With hybrid DFT (HSE06), we obtain for AlGaSc₂N₄ (C2/m) (under 4 GPa) a calculated direct band gap of 2.798 eV. Calculations on ScAgSe2 (P-421m) with r2SCAN+D3(BJ)-ATM yield a calculated direct band gap of 0.783 eV. With GW (G₀W₀@HSE06), we obtain for CuKF₂ (R-3m) a calculated direct band gap of 6.566 eV. With hybrid DFT (HSE06), we obtain for AlBP₂ (P-4m2) a calculated direct band gap of 1.555 eV. With r2SCAN+D3(BJ)+SOC, we obtain for ordered CdS₀.₄Te₀.₆ (Imm2) a calculated direct band gap of 0.677 eV. With DFT (r2SCAN), we obtain for InAsO₃ (R3m) a calculated direct band gap of 3.876 eV. Calculations on Al₂O₃ (R3m) (ε_biax = +1.2% in the (10-10) plane) with DFT (r2SCAN) yield a calculated direct band gap of 4.992 eV. Experimentally, unstrained Al2O3 (α (sapphire), R-3c) has a band gap of 8.8 eV. With DFT (r2SCAN), we obtain for Al₅N₂PAs₂ (Cm) a calculated direct band gap of 1.062 eV. Calculations on TiGeO4 (Cmmm) (at 15 GPa) with TPSSh yield a calculated direct band gap of 2.396 eV. Calculations on Sc3Y2N5 (I4/mmm) with B3PW91 yield a calculated direct band gap of 1.490 eV. Calculations on AgCs₅Cl₄ (I4/mmm) (under uniaxial strain of +1.6% in the [001] direction, other dimensions fixed) with hybrid DFT (HSE06) yield a calculated direct band gap of 1.892 eV, a ΔE vs. the undeformed cell of 0.773 meV atom⁻¹ and a uniaxial tensile stress (negative in compression) of 0.323 GPa. Calculations on HgCd₂MgTe₄ (P-42m) with hybrid DFT (HSE06) yield a calculated direct band gap of 1.423 eV. Calculations on MgTe (Fm-3m) (ε_biax = +1.5% in the (111) plane) with M06-SX yield a calculated direct band gap of 3.029 eV. Experiment gives unstrained MgTe (F-43m) a band gap of 3.5 eV (quoted in the Experimental column of Table 1). Calculations on 15R-ZnS with DFT (LDA) yield a calculated direct band gap of 1.934 eV. In the lab, ZnS (sphalerite, F-43m) shows a band gap of 3.6 eV. Calculations on BSi₂P (I-42d) (under uniaxial strain of +2.4% in the [100] direction, other dimensions fixed) with hybrid DFT (HSE06) yield a calculated direct band gap of 0.954 eV. With evGW0@r2SCAN, we obtain for PCl3 (P-1) a calculated direct band gap of 6.545 eV. With mTASK, we obtain for ordered In₀.₅Al₀.₅Sb (P3m1) a calculated direct band gap of 1.252 eV. With hybrid DFT (HSE06), we obtain for Cd5ZnSe4Te2 (P3m1) a calculated direct band gap of 0.850 eV. Calculations on ordered Sc₀.₅Al₀.₅N (Pmmn) with revPBE0+SOC yield a calculated direct band gap of 2.783 eV. Calculations on Mg2CdZnO4 (P-4m2) (+1% uniaxial strain along [001]) with M06-SX yield a calculated direct band gap of 3.172 eV. With hybrid DFT (HSE06), we obtain for rocksaline MoMgN₂ (-4.5% (10-10) biaxial strain, out-of-plane dimension fixed) a calculated direct band gap of 2.080 eV. Calculations on CsK2TlCl4 (P2/m) (+2.4% biaxial strain in the (001) plane) with DFT (LDA) yield a calculated direct band gap of 3.874 eV. Calculations on PoGa₂S₄ (I4/m) with hybrid DFT (HSE06) yield a calculated direct band gap of 2.896 eV. With hybrid DFT (HSE06), we obtain for TaBi₂NaO₆ (R3) (+3% (10-10) biaxial strain, out-of-plane dimension fixed) a calculated direct band gap of 4.389 eV.